With DFT-r2SCAN, we obtain for half-Heusler YNiBi (F-43m) a volume of 22.4 Å³/atom. With DFT-r2SCAN, we obtain for EuAu4Ge2 (Cmmm) a volume of 20.0 Å³/atom. Calculations on Au6 Cu11 Na2 (R-3m) with DFT-r2SCAN yield a volume of 15.2 Å³/atom. Calculations on BeWCl5 (C2/m) with r²SCAN+U+rVV10 yield a volume of 25.6 Å³/atom. Calculations on C1 Ca3 Cl3 Li1 (Pm-3m) with r²SCAN+rVV10 yield a volume of 20.2 Å³/atom. Calculations on MoTc2Ga2Ge4 (I4mm) with DFT-r2SCAN yield a volume of 14.6 Å³/atom. Calculations on Pt5Sn (Cmmm) with DFT-PBE yield a volume of 16.4 Å³/atom. Calculations on Li1 S1 Tl1 (P2$_1$3) with DFT-r2SCAN yield a volume of 23.7 Å³/atom. Calculations on NaMnF3 (Fddd) with r²SCAN+U yield a volume of 14.7 Å³/atom. Experimentally, NaMnF3 (Pnma) has a volume of 12.76 Å³/atom (diffraction). With r²SCAN+rVV10, we obtain for Ca3 Ir2 O12 Ti2 (P1) a volume of 11.5 Å³/atom. With r²SCAN+U, we obtain for As1 Co2 O5 (C2/c) a volume of 11.6 Å³/atom. With DFT-r2SCAN, we obtain for K2PdAs2 (Cmcm) a volume of 26.8 Å³/atom.